First-principles data

Within SOGGA11, the magnesium mercury sulfide MgHgS2 in Pmc21 is found to have a volume of 26.2 Å³/atom.

Experiment gives unstrained TiRhAs (Pnma) a volume of 14.88 Å³/atom (diffraction). Within DFT (r2SCAN), the titanium rhodium arsenide TiRhAs in F-43m (uniaxial strain ∥ [111]: +1%) is found to have a volume of 16.8 Å³/atom.

Measurements on GaPO4 (C2221) find a volume of 13.89 Å³/atom (diffraction). Within MACE-MPA-0 (machine-learned potential), alpha-cristobalite GaPO4 is found to have a volume of 15.5 Å³/atom.

Within DFT-PBEsol, ScInAl2N4 in C2/m (+2% biaxial strain in the (001) plane) is found to have a volume of 10.3 Å³/atom.